Computed values

With DFT-PBEsol, we obtain for BaAl4 (I4/mmm) a lattice parameter a of 4.527 Å and a lattice parameter c of 11.24 Å. Measurements on it find a = 4.566, c = 11.278 Å (body-centred tetragonal BaAl4 type).

Calculations on TiTa$_2$Co$_9$ (#65) with DFT-PBE yield a lattice parameter a of 5.110 Å, a cell length b of 15.33 Å, a lattice parameter c of 3.614 Å, a mass density of 11.03 g/cm³, a mean nearest-neighbour distance of 2.536 Å and a mean Ta–neighbor distance (12 nearest neighbors) of 2.562 Å.